Simulation summary

Crystal, Symmetry, Case, measured, Method, Remark, Result
trigonal Ge3Si2C, P3m1, "Ge_C⁰, calculated in a cell of 54 atoms", -, LDA, -, density of electronic states g(E) within roughly 0.4 eV on either side of the Fermi level 0.121 states/eV per atom
hcp ruthenium, P63/mmc, "(0001) biaxial strain, ε_∥ = +1.6%", -, r2SCAN-L, -, density of electronic states g(E) within roughly 0.4 eV on either side of the Fermi level 0.846 states/eV per atom
monoclinic Ir3PtNi4Si8, Pm, "Vac_Si⁰ (site 6 of 8), calculated in a cell of 32 atoms", -, HSE12, -, density of electronic states g(E) within roughly 0.4 eV on either side of the Fermi level 0.194 states/eV per atom
monoclinic wolframite-type copper tungstate, P2/c, -, CuWO4 (P-1): ordered moment 0.67 μB (for Cu), GGA-PBEsol, not the ground state, density of electronic states g(E) within roughly 0.4 eV on either side of the Fermi level 0.327 states/eV per atom; near-E_F spin polarization -45.16 %; maximum site-projected spin moment 0.618 Bohr magnetons
trigonal Ni2AgTe3, P-3m1, "S_Te, 1-in-18 replacement", -, r²SCAN, -, density of electronic states g(E) within roughly 0.4 eV on either side of the Fermi level 0.304 states/eV per atom
tetragonal TiTa3Mo4, P4/mmm, "Nb_Ta (site 2 of 3), 1-in-12 replacement", -, r²SCAN, -, density of electronic states g(E) within roughly 0.4 eV on either side of the Fermi level 0.982 states/eV per atom
δ′-niobium nitride, P63/mmc, "As_N, 1-in-18 replacement", -, HSE, -, density of electronic states g(E) within roughly 0.4 eV on either side of the Fermi level 0.171 states/eV per atom
hexagonal SrCaPd4In2, P-6m2, "Vac_Sr⁰, calculated in a cell of 32 atoms", -, r2SCAN+SOC, -, density of electronic states g(E) within roughly 0.4 eV on either side of the Fermi level 0.434 states/eV per atom
tetragonal ScB4, P4/mbm, "Zr_Sc, 1-in-8 replacement", -, HSE, -, density of electronic states g(E) within roughly 0.4 eV on either side of the Fermi level 0.103 states/eV per atom
monoclinic Sc8As3Se4, C2/m, "S_Se (site 1 of 3), 25% S doping", -, HSE12s, -, density of electronic states g(E) within roughly 0.4 eV on either side of the Fermi level 0.365 states/eV per atom
orthorhombic Ge5Si2C, Cmm2, "Vac_Ge⁰ (site 3 of 3), calculated in a cell of 32 atoms", -, HSE03, -, density of electronic states g(E) within roughly 0.4 eV on either side of the Fermi level 0.200 states/eV per atom
SnGeSe3, P-31m, "Al substituting for Sn, 1 in 6", -, HSE, -, density of electronic states g(E) within roughly 0.4 eV on either side of the Fermi level 0.244 states/eV per atom